Simulation summary

[r2SCAN] ZrTi2NbSi8 [Pmm2]: theoretical density = 4.657 g/cm3, avg. NN distance r_NN = 2.517 Å, lattice parameter a = 3.573 Å, unit-cell edge length b = 3.601 Å, lattice parameter c = 13.98 Å, average of the 10 shortest interatomic distances from the Nb site = 2.713 Å
[PET-OMat-S (machine-learned potential)] Nb2CoNi [Pmmm, no. 47]: lowest optical phonon frequency at Γ (imaginary shown as negative) = 75.45 cm^-1
[PBEsol] ordered InSb0.8As0.2 [R3m, no. 160], -1.5% uniaxial strain along [0001]: density of states within about 0.2 eV of the Fermi energy = 0.037 states/eV per atom, E_strain = 1.651 meV atom⁻¹, uniaxial normal stress (compression negative) = -1.044 GPa
[PBE] Ta4Ti3C7 [Cm, no. 8]: density of states within about 0.4 eV of the Fermi energy = 0.293 states/eV per atom
[r2SCAN] MoRu [P-6m2, no. 187], -3.6% biaxial strain in the (0001) plane: cell volume per atom = 13.8 Å^3/atom
[LDA] MgGeAs2 [P3m1, no. 156]: density of states within about 0.2 eV of the Fermi energy = 0.269 states/eV per atom, average Fermi velocity = 2.951 10⁵ m/s
[PBEsol] Hg2BiBr [R-3m, no. 166], at 6 GPa: density of states within about 0.2 eV of the Fermi energy = 0.442 states/eV per atom, average Fermi velocity = 6.848 10⁵ m/s
[PBE] Sr2RhO2S2 [Imm2], +1% biaxial strain in the (001) plane: net spin moment = 0.11 μB per atom
[LDA] HgAu2N [P4/mmm, no. 123] (remark: doubtful: it relaxed to a cell whose proportions differ from the given one's by over 8%): cell volume per atom = 20.8 Å^3/atom
[PBEsol] ScNi6C2Te2 [Pm], -1.2% biaxial strain in the (100) plane: lattice parameter a = 6.485 Å, unit-cell edge length b = 3.557 Å, lattice parameter c = 6.950 Å, theoretical density = 7.250 g/cm3, avg. NN distance r_NN = 2.019 Å, smallest first-neighbour distance of carbon = 1.806 Å
[MACE-MPA-0 (machine-learned potential)] K2OsBr6 [Fm-3m]: lowest optical phonon frequency at Γ (imaginary shown as negative) = -26.07 cm^-1
[PBEsol] β-Co, spins alternating (001) planes: density of states within about 0.4 eV of the Fermi energy = 2.126 states/eV per atom, max. atomic spin moment m_s = 0.001 μB; vs measured: Co (cubic close-packed (fcc), nanocrystalline, Fm-3m): ordered moment 1.8 μB (film, 21.6 nm, for Co, 300 K, SQUID magnetometry)
[LDA] TaWS4 [P2/m, no. 10]: calculated VBM–CBM gap = 0.00 eV
[PBE0@PBE] ordered Mg0.5Zn0.5F2 [P-421m, no. 113]: calculated VBM–CBM gap = 8.02 eV
[LDA] Pb6C5Ge [P3m1, no. 156]: density of states within about 0.4 eV of the Fermi energy = 0.256 states/eV per atom
[r2SCAN] ordered Cd0.75Zn0.25Se0.5Te0.5 [Cm, no. 8], -3% uniaxial strain along [001]: hole eff. mass (directional harmonic avg.) = 0.232 m₀, E_strain = 4.097 meV atom⁻¹, uniaxial normal stress (compression negative) = -1.335 GPa
[HSE06@PBE] Te2MoO9 [P-3m1, no. 164], at 9 GPa: calculated VBM–CBM gap = 2.58 eV
[r2SCAN] B1 InN: theoretical density = 8.482 g/cm3, avg. NN distance r_NN = 2.328 Å, lattice parameter a = 4.655 Å, average of the 6 shortest interatomic distances from the N site = 2.328 Å; vs measured: InN (wurtzite, P63mc): density 6810 kg/m³ (300 K)
[mBJ] ScInSi2O7 [C2, no. 5]: calculated VBM–CBM gap = 5.80 eV
[PBEsol] HfNbTi2O8 [Cmm2, no. 35], +3% shear strain between [100] and [001]: avg. NN distance r_NN = 1.975 Å, smallest first-neighbour distance of hafnium = 2.047 Å, longest Hf–neighbour distance in the first coordination sphere = 2.087 Å
[PBE] anti-Ruddlesden-Popper Sr4P2O [I4/mmm, no. 139], +4.5% biaxial strain in the (001) plane: lattice parameter a = 5.042 Å, lattice parameter c = 15.68 Å, theoretical density = 3.570 g/cm3, avg. NN distance r_NN = 2.724 Å, smallest first-neighbour distance of phosphorus = 2.998 Å, longest P–neighbour distance in the first coordination sphere = 3.626 Å; vs measured: unstrained Sr4P2O (I4/mmm): a = 4.794 Å
[PBE] half-Heusler HfPtGe (remark: doubtful): mean electronic dielectric constant ε_∞ = 17.64, directionally averaged long-wavelength refractive index = 4.200
[PBEsol] Al2GaBAs4 [P-42m, no. 111]: cell volume per atom = 20.3 Å^3/atom
[PBE+D3(BJ)] CdCl2 [P42/nmc]: cell volume per atom = 25.1 Å^3/atom; vs measured: CdCl2 (R-3m): volume 24.94 Å³/atom (diffraction)
[revPBE] MnMoN2 [P63/mmc, no. 194]: net spin moment = 0.58 μB per atom
[r2SCAN] Sr2MnO4 [I4/mmm, no. 139], +2% uniaxial strain along [110], other dimensions held: net spin moment = 0.00 μB per atom
[RPBE] TiCoSi [P-62m, no. 189]: density of states within about 0.2 eV of the Fermi energy = 0.794 states/eV per atom
[PBE] TaNb3C4 [P-6m2], +2.4% biaxial strain in the (0001) plane, other dimensions held (remark: doubtful): density of states within about 0.2 eV of the Fermi energy = 0.487 states/eV per atom, E_strain = 24.96 meV atom⁻¹
[PET-OMat-S (machine-learned potential)] Ge2SnN4 [Pm, no. 6]: Voigt–Reuss–Hill shear modulus = 55.70 GPa, Young's modulus (Voigt–Reuss–Hill average) = 142.3 GPa, VRH Poisson's ratio = 0.277, H_V (empirical estimate) = 8.410 GPa, v_L (polycrystal) = 5.775 km/s, v_t (polycrystal) = 3.206 km/s
[PBE0@PBE] MoTe2, sheet, +4.8% uniaxial strain along a shortest lattice vector, other dimensions held: electron affinity χ = 3.28 eV
[PBE] Zr2AlC [P63/mmc], on the lattice of Ti2AlC: density of states within about 0.2 eV of the Fermi energy = 0.658 states/eV per atom
[HSE06@PBE] Zr3Si3N8 [R3, no. 146], -3% biaxial strain in the (0001) plane: calculated VBM–CBM gap = 4.02 eV